DFT results

Crystal  Space group  System  Theory  Remark  Computed widest gap near the Fermi level [eV]  Computed gap between filled and empty levels [eV]  measured
MgSnGe2O6  R3, #146  -  DFT (PBEsol)  doubtful: it relaxed to a cell whose proportions differ from the given one's by over 8%  2.420  2.420  -
InAlN2  Pmm2  Si substituting for In (site 1 of 2), 1 in 12  HLE16  -  1.656  0.000  Al0.5In0.5N (alloy, wurtzite, P63mc): optical gap 2.56 eV (film, sputtered on sapphire, degenerate n-type 10^20-10^21 cm-3, Burstein-Moss shifted)
Mg2Cu4Si2S2SbTe5  P1  middle pair  MS-B86bl  -  0.890  0.000  -
VSbO5  C2/c, #15  neutral antisite Sb on the vanadium sublattice, 28-atom cell  HSE12  -  4.252  4.252  -
RbNaZnS2  C2/c  -  DSH  -  4.522  4.522  -
InGaZnO4  Cmcm  H substituting for O (3-fold site), 12.5% H  hybrid DFT (HSE06)  -  2.965  0.000  undoped InGaZnO4 (R-3m): band gap 3.5 eV (single crystal)
Cs2RbInI4  P2/m, #10  Br on the I site (next to 3 Cs, 1 In and 2 Rb), 1 in 16  DFT (PBEsol)  -  2.748  2.748  -
lanthanum scandate  P-6m2, #187  Ti on the Sc site, 1 in 12  DFT (PBEsol)  -  1.445  0.000  undoped LaScO3 (Pnma): band gap 6.0 eV (onset of optical conductivity)